First-principles data

At the MGGAC level, substitutional Al on the Sn site (site 2 of 4) in a sheet of HfSSe9Sn4 (25% Al doping) shows a computed largest energy gap near the Fermi level of 0.852 eV and a computed highest occupied to lowest unoccupied eigenvalue gap of 0.000 eV. At the HISS+SOC level, SnSi7C8 in C2 shows a computed largest energy gap near the Fermi level of 2.818 eV and a computed highest occupied to lowest unoccupied eigenvalue gap of 2.818 eV. At the HSE06@PBE level, cubic diamond (C) shows a computed largest energy gap near the Fermi level of 5.322 eV and a computed highest occupied to lowest unoccupied eigenvalue gap of 5.322 eV. Experimentally, C (Fd-3m) has a band gap of 5.6 eV (diamond, 300 K). According to DD-r2SCANH, substitutional S on the O site in cubic perovskite BaO3Sn (4.17% S doping) has a computed largest energy gap near the Fermi level of 2.837 eV and a computed highest occupied to lowest unoccupied eigenvalue gap of 2.837 eV. Experimentally, undoped BaO3Sn (perovskite, Pm-3m) has a band gap of 3.1 eV. At the evGW0@r2SCAN level, Al5As6Ga in C222, No. 21 shows a computed largest energy gap near the Fermi level of 1.729 eV and a computed highest occupied to lowest unoccupied eigenvalue gap of 1.729 eV. At the DD-RSH-CAM level, Zn substituting for B in KBH4 in P42/nmc (1 in 8) (remark: doubtful: the run may have ended in a false, metastable or unconverged electronic or spin state) shows a computed largest energy gap near the Fermi level of 5.995 eV and a computed highest occupied to lowest unoccupied eigenvalue gap of 0.000 eV. According to DSH, the neutral B vacancy in B3Ca4LiN6 in Im-3m, No. 229 (calculated in a cell of 28 atoms) (remark: doubtful: the run may have ended in a false, metastable or unconverged electronic or spin state) has a computed largest energy gap near the Fermi level of 1.839 eV, a computed highest occupied to lowest unoccupied eigenvalue gap of 0.000 eV and a largest on-site spin moment of 0.409 μB. According to optB88-vdW, GaIn2P3 in Pmn21, No. 31 has a computed largest energy gap near the Fermi level of 0.654 eV and a computed highest occupied to lowest unoccupied eigenvalue gap of 0.654 eV. At the rVV10 level, substitutional N on the O site (site 8 of 8) in MgO8Sn3Zn4 in Pm, No. 6 (on 1 of 16 sublattice sites) (remark: doubtful: the moment doesn't fit the electron count, so bands are partly filled on this k-mesh) shows a computed largest energy gap near the Fermi level of 1.375 eV and a computed highest occupied to lowest unoccupied eigenvalue gap of 0.000 eV. At the HSEsol level, huntite-type Al3B4O12Yb (remark: 4f levels left out) shows a computed largest energy gap near the Fermi level of 7.524 eV and a computed highest occupied to lowest unoccupied eigenvalue gap of 7.524 eV. According to LDA, K2Pd3Se4 in Fddd, No. 70 has a computed largest energy gap near the Fermi level of 0.667 eV and a computed highest occupied to lowest unoccupied eigenvalue gap of 0.667 eV. According to HSE06, Pd2Se3Tl in P-3m1, No. 164 (remark: doubtful) has a computed largest energy gap near the Fermi level of 0.713 eV and a computed highest occupied to lowest unoccupied eigenvalue gap of 0.713 eV. According to GW (G₀W₀@r2SCAN), substitutional Ge on the Al site in AlF5Mn in Cmcm, No. 63 (on 1 of 6 sublattice sites) (remark: doubtful: the run may have ended in a false, metastable or unconverged electronic or spin state) has a computed largest energy gap near the Fermi level of 3.011 eV and a computed highest occupied to lowest unoccupied eigenvalue gap of 3.011 eV. At the HSE06 level, K2P3 in Fddd, No. 70 shows a computed largest energy gap near the Fermi level of 1.656 eV and a computed highest occupied to lowest unoccupied eigenvalue gap of 1.656 eV. According to LDA (VWN), P substituting for O (next to 2 Mg) in MgAc2O4 in I4/mmm (1 in 20) (remark: doubtful) has a computed largest energy gap near the Fermi level of 0.757 eV. At the HSE06 level, the neutral Zn vacancy in MgSeTeZn in R3m, No. 160 (calculated in a cell of 28 atoms) shows a computed largest energy gap near the Fermi level of 1.864 eV and a computed highest occupied to lowest unoccupied eigenvalue gap of 0.000 eV. At the GW (G₀W₀@r2SCAN) level, Fe substituting for Mg in Mg2CuAlSe4 in I-42m (1 in 8) shows a computed largest energy gap near the Fermi level of 1.385 eV and a computed highest occupied to lowest unoccupied eigenvalue gap of 1.385 eV. According to mBJ, substitutional S on the O site in double perovskite Ba2MgMoO6 (on 1 of 24 sublattice sites) has a computed largest energy gap near the Fermi level of 2.267 eV and a computed highest occupied to lowest unoccupied eigenvalue gap of 2.267 eV. In experiments on undoped Ba2MgMoO6 (Fm-3m), the band gap is 2.7 eV (powder, diffuse reflectance). At the r2SCAN+rVV10 level, ordered Ga0.5Al0.5Sb in P-4m2, No. 115 shows a computed largest energy gap near the Fermi level of 0.984 eV and a computed highest occupied to lowest unoccupied eigenvalue gap of 0.984 eV. According to HSE06, Au substituting for Ni in wolframite-type NiMoO4 in P2/c (1 in 4) (remark: not the ground state; doubtful) has a computed largest energy gap near the Fermi level of 0.789 eV. Measurements on undoped NiMoO4 (P2/c) find a band gap of 1.7 eV (polycrystal, 295 K, optical reflectance edge). According to HSE12s, zincblende CdSe has a computed largest energy gap near the Fermi level of 1.587 eV and a computed highest occupied to lowest unoccupied eigenvalue gap of 1.587 eV. As measured, it has a band gap of 1.7 eV (sphalerite, 300 K, direct). According to LDA, BaWN3 in P1 has a computed largest energy gap near the Fermi level of 0.834 eV and a computed highest occupied to lowest unoccupied eigenvalue gap of 0.834 eV. At the r2SCAN+rVV10 level, a neutral Sb vacancy (next to 1 Al, 1 Ga and 2 In) in InGaAlSb3 in Cm (36-atom cell) shows a computed largest energy gap near the Fermi level of 0.391 eV and a computed highest occupied to lowest unoccupied eigenvalue gap of 0.000 eV. At the N12 level, substitutional Cd on the Mg site (site 2 of 2) in Mg2S7Zn5 in R3m, No. 160 (on 1 of 6 sublattice sites) shows a computed largest energy gap near the Fermi level of 2.560 eV and a computed highest occupied to lowest unoccupied eigenvalue gap of 2.560 eV.